{"compound": "CaCu5-type YNi₅", "system": "+3% biaxial strain in the (0001) plane, other dimensions held", "method": "WC", "net moment [μB/atom]": 0.24}
{"compound": "NaB₂VO₆", "space_group": "Pmn2₁", "method": "PBE+U", "net moment [μB/atom]": 0.00}
{"compound": "grattarolaite (Fe₃PO₇)", "system": "+2.4% biaxial strain in the (0001) plane, other dimensions held", "method": "LDA", "remark": "not the ground state", "net moment [μB/atom]": 1.36}
{"compound": "KCo2Hg9", "space_group": "P6/mmm", "system": "-1% uniaxial strain along [1-100]", "method": "GGA-PBE", "net moment [μB/atom]": 0.20}
{"compound": "YRu₃SnSi", "space_group": "P-6m2", "system": "+3.6% biaxial strain in the (0001) plane", "method": "r²SCAN", "net moment [μB/atom]": 0.21}
{"compound": "AlMoCo6", "space_group": "P-6m2", "method": "GGA-PBEsol", "net moment [μB/atom]": 0.56}
{"compound": "Ni₃Fe", "space_group": "I4/mmm", "method": "GGA-PBEsol", "net moment [μB/atom]": 1.12, "expt.": "Ni3Fe (Cu3Au type, Pm-3m): saturation moment per atom 1.2 μB (0 K, ordered state)"}
{"compound": "MnAuNiGe", "space_group": "F-43m", "method": "GGA-PBE", "net moment [μB/atom]": 1.02}
{"compound": "Ba₂CuMoSe₆", "space_group": "I4/m", "method": "HSE", "net moment [μB/atom]": 0.16}
{"compound": "ordered CdMnSe₀.₅Te₁.₅", "space_group": "P3m1", "method": "GGA-PBE", "net moment [μB/atom]": 1.22}
{"compound": "MnAl₂O₄ spinel", "space_group": "Fd-3m", "system": "-2.4% biaxial strain in the (001) plane", "method": "GGA-PBE", "net moment [μB/atom]": 0.00}
{"compound": "L10 NiMn", "space_group": "P4/mmm", "method": "GGA-PBE", "net moment [μB/atom]": 2.19}
{"compound": "MnCoNiGe", "space_group": "F-43m", "method": "GGA-PBE", "net moment [μB/atom]": 1.21, "expt.": "MnCoNiGe (alloy, Fm-3m): saturation moment per atom 1.025 μB (5 K, magnetisation isotherm to 50 kOe)"}
{"compound": "Co₃Pd₂Ni₂", "space_group": "R3m", "system": "+1.6% biaxial strain in the (0001) plane", "method": "rVV10", "net moment [μB/atom]": 1.03}
{"compound": "Ag2Cr5Ge4O14", "space_group": "P1", "method": "PBE+U", "net moment [μB/atom]": 0.16}
{"compound": "MoTiS₄", "space_group": "P-4m2", "method": "GGA-PBEsol", "net moment [μB/atom]": 0.30}